Task: estimate the HSE result for A15 Ta3Sb (remark: without LO-TO splitting).
Answer: highest optical phonon frequency at Γ 216 cm^-1

Task: estimate the r²SCAN result for HgZn3O4 (P-4m2) (remark: without LO-TO splitting).
Answer: highest optical phonon frequency at Γ 528 cm^-1

Q: What does r²SCAN give for L12 TaCo3 (Pm-3m) ((001) plane strained biaxially by +1.5%, remaining dimensions unchanged) (remark: without LO-TO splitting)?
A: The highest optical phonon frequency at Γ is 262 cm^-1.

Task: estimate the r²SCAN result for orthorhombic Ge3Sn2C3 (Fmm2) (remark: without LO-TO splitting).
Answer: highest optical phonon frequency at Γ 617 cm^-1

Q: What does PET-OMat-S (machine-learned potential) give for rhombohedral Hg8S6SeTe (R3m) (remark: without LO-TO splitting)?
A: The highest optical phonon frequency at Γ is 265 cm^-1.

Task: estimate the r²SCAN result for trigonal SrLaAg2Pb2 (P-3m1) (remark: without LO-TO splitting).
Answer: highest optical phonon frequency at Γ 134 cm^-1

Task: estimate the PET-OMAD-S (machine-learned potential) result for rhombohedral SnHg4Se2Te3 (R3m) (remark: without LO-TO splitting).
Answer: highest optical phonon frequency at Γ 139 cm^-1

Task: estimate the r2SCAN+D3(BJ) result for trigonal ordered NbS0.75Se1.25 (P3m1) (uniaxial [1-100] strain of +2.4%, laterally clamped) (remark: without LO-TO splitting).
Answer: highest optical phonon frequency at Γ 360 cm^-1

Q: What does PET-MAD-S 1.6+D3(BJ) (machine-learned potential) give for trigonal TeAsBr (P3m1) (constrained to the TeAsCl lattice) (remark: without LO-TO splitting)?
A: The highest optical phonon frequency at Γ is 230 cm^-1.

Task: estimate the optB86b-vdW result for GaSb-I (remark: without LO-TO splitting).
Answer: highest optical phonon frequency at Γ 215 cm^-1
When GaSb (F-43m) is measured, the highest zone-centre phonon is 225.6 cm⁻¹ (zinc blende, Raman scattering).

Task: estimate the r²SCAN result for trigonal WCrSi2C4 (P3m1) (remark: without LO-TO splitting).
Answer: highest optical phonon frequency at Γ 814 cm^-1

Task: estimate the GGA-PBEsol result for ZrNiSi2 (P4/nmm) (remark: without LO-TO splitting).
Answer: highest optical phonon frequency at Γ 388 cm^-1

Task: estimate the DFT-LDA result for RbLiHgF6 (P312) (remark: without LO-TO splitting).
Answer: highest optical phonon frequency at Γ 459 cm^-1

Q: What does r²SCAN give for perovskite KTaO3 (remark: without LO-TO splitting)?
A: The highest optical phonon frequency at Γ is 531 cm^-1.
As measured, it has a highest zone-centre phonon of 543 cm⁻¹ (powder, 300 K, infrared reflectivity).

Q: What does GGA-PBEsol give for tetragonal MgNi2Al (P4/mmm) (remark: without LO-TO splitting)?
A: The highest optical phonon frequency at Γ is 362 cm^-1.

Q: What does r²SCAN give for cubic PdAlSb (F-43m) (constrained to the NiAlSb lattice) (remark: without LO-TO splitting)?
A: The highest optical phonon frequency at Γ is 276 cm^-1.

Q: What does GGA-PBEsol give for Ti2CO (P-3m1) (remark: without LO-TO splitting)?
A: The highest optical phonon frequency at Γ is 697 cm^-1.

Q: What does r²SCAN give for In3GaP2Sb2 (C2/m) (remark: without LO-TO splitting)?
A: The highest optical phonon frequency at Γ is 224 cm^-1.

Task: estimate the HSE06+D3(BJ) result for sudovikovite (PtSe2) (+1% uniaxial strain parallel to [11-20]) (remark: doubtful: it relaxed to a cell whose proportions differ from the given one's by over 8%; without LO-TO splitting).
Answer: highest optical phonon frequency at Γ 240 cm^-1

Task: estimate the PET-MAD-S 1.6 (machine-learned potential) result for Hg2Zn2Se3Te (Cm) (-2.4% biaxial strain in the (001) plane) (remark: without LO-TO splitting).
Answer: highest optical phonon frequency at Γ 220 cm^-1

Task: estimate the PET-MAD-S 1.6 (machine-learned potential) result for α-W2C (P-3m1) (remark: without LO-TO splitting).
Answer: highest optical phonon frequency at Γ 615 cm^-1

Task: estimate the GGA-PBEsol result for chalcostibite CuSbS2 (at p = 6 GPa) (remark: without LO-TO splitting).
Answer: highest optical phonon frequency at Γ 385 cm^-1
In experiments on CuSbS2 (chalcostibite, Pnma), the highest zone-centre phonon is 335 cm⁻¹ (film, Raman).

Task: estimate the GGA-PBEsol result for K2AuI (Fm-3m) (remark: without LO-TO splitting).
Answer: highest optical phonon frequency at Γ 109 cm^-1

Q: What does GGA-PBEsol give for tetragonal Ti4FeNi (P4/mmm) (remark: without LO-TO splitting)?
A: The highest optical phonon frequency at Γ is 337 cm^-1.

Q: What does HSE give for tetragonal KAgH3 (I4/mmm) (remark: without LO-TO splitting)?
A: The highest optical phonon frequency at Γ is 1657 cm^-1.

Q: What does PET-OMat-S (machine-learned potential) give for trigonal La3TeS2 (P-3m1) (remark: without LO-TO splitting)?
A: The highest optical phonon frequency at Γ is 249 cm^-1.

Task: estimate the HSE06+D3 result for AuPS2 (Pm) (remark: without LO-TO splitting).
Answer: highest optical phonon frequency at Γ 610 cm^-1

Task: estimate the CHGNet 0.3.0 (machine-learned potential) result for monoclinic BiFeO3 (Pm) (remark: not the ground state; without LO-TO splitting).
Answer: highest optical phonon frequency at Γ 481 cm^-1
In the lab, BiFeO3 (R3c) shows a highest zone-centre phonon of 598.84 cm⁻¹ (E mode, highest Raman-active mode).

Task: estimate the GGA-PBEsol result for tetragonal TaIrNiZn (I-4m2) (remark: without LO-TO splitting).
Answer: highest optical phonon frequency at Γ 222 cm^-1

Task: estimate the GGA-PBEsol result for trigonal ordered Si0.5Ge0.5 (P3m1) (remark: without LO-TO splitting).
Answer: highest optical phonon frequency at Γ 406 cm^-1
Experimentally, Si0.5Ge0.5 (diamond-type random alloy, Fd-3m) has a highest zone-centre phonon of 490 cm⁻¹ (film, 300 K, Raman scattering).

Q: What does DFT-LDA give for trigonal Ba2H3Br (P-3m1) (remark: without LO-TO splitting)?
A: The highest optical phonon frequency at Γ is 929 cm^-1.

Task: estimate the PET-MAD-S 1.6 (machine-learned potential) result for tetragonal Ba2SbH (P4/nmm) (remark: without LO-TO splitting).
Answer: highest optical phonon frequency at Γ 843 cm^-1